First-principles data

Formula & Symmetry & expt. & Functional & Calculated band gap E_g [eV] \\
\hline
monoclinic Ni2Pt3Rh4 & C2/m & - & DFT-HSE06 & 0.00 \\
tetragonal Mg2N4SiSn & I-42m & - & GW (G₀W₀@r²SCAN) & 3.05 \\
triclinic Br8CsPb2Pd & P-1 & - & DFT-HSE06 & 1.36 \\
rhombohedral Cl8K3RbTl4 & R-3m & - & r²SCAN+rVV10 & 3.86 \\
monoclinic BeP2 (beryllium diphosphide) & C2/c & - & GW (G₀W₀@r²SCAN) & 1.79 \\
monoclinic CaCe2Rb2Se6 & C2/m & - & r²SCAN+rVV10 & 1.24 \\
tetragonal Ge2Ir2Sr & I4/mmm & - & DFT-HSE06 & 0.00 \\
cubic Cs2F6FeNa & Fm-3m & - & DFT-HSE06 & 5.31 \\
V2Al3 & C2/m & - & DFT-r2SCAN & 0.00 \\
trigonal CaGaIrO6 & P-31c & - & DFT-HSE06 & 0.18 \\
monoclinic Ag2Hg7I6P8 & C2/m & - & r²SCAN+rVV10 & 0.94 \\
orthorhombic IrO6TeTl & Imma & - & DFT-r2SCAN & 0.28 \\
Cd3(SeO3)2Cl2 & C2/m & - & DFT-HSE06 & 4.42 \\
orthorhombic AcCsHgSe3 & Cmcm & - & r²SCAN+rVV10 & 1.75 \\
hexagonal Al6Ga2Rh & P-62m & - & DFT-r2SCAN & 0.00 \\
orthorhombic As3LaZn3 & Ama2 & - & DFT-HSE06 & 0.69 \\
monoclinic Br5CeLi & C2/c & - & DFT-HSE06 & 2.27 \\
rhombohedral As2BaMg2O8 & R-3 & - & GW (G₀W₀@r²SCAN) & 7.08 \\
orthorhombic Ba2MgN4W & Pmmn & - & DFT-HSE06 & 2.26 \\
orthorhombic MoZr2 & Cmcm & - & DFT-r2SCAN & 0.00 \\
orthorhombic Ba2Cu3EuO7 & Pmmm & - & DFT-HSE06 & 0.00 \\
trigonal Br6CsPu2 & P-31m & - & r²SCAN+U & 0.24 \\
monoclinic Pd3Te4 & C2/m & Pd1.5Te2 (alloy): band gap 0 eV (a metal, no gap) & DFT-HSE06 & 0.00 \\
Ni5Pd2 & Ibam & - & DFT-HSE06 & 0.00 \\
Cs3IO5 & Cmcm & - & GW (G₀W₀@r²SCAN) & 5.06 \\
Y6FeSe2 & P-62m & - & DFT-r2SCAN & 0.00 \\
trigonal Bi2Li3Y & P-3m1 & - & DFT-r2SCAN & 0.00 \\
cubic Ba2CeO6Sn & Fm-3m & - & DFT-HSE06 & 4.28 \\
monoclinic FrS4Zr2 & P2/m & - & r²SCAN+rVV10 & 0.00 \\
tetragonal CuZr4 & I4/m & - & DFT-r2SCAN & 0.00 \\
monoclinic Co2Na7O6Rb & C2/m & - & DFT-r2SCAN & 1.22 \\
trigonal La2TeO6 (lanthanum orthotellurate) & P321 & La2TeO6 (P212121): band gap 4.3 eV (powder, diffuse reflectance) & DFT-HSE06 & 4.73 \\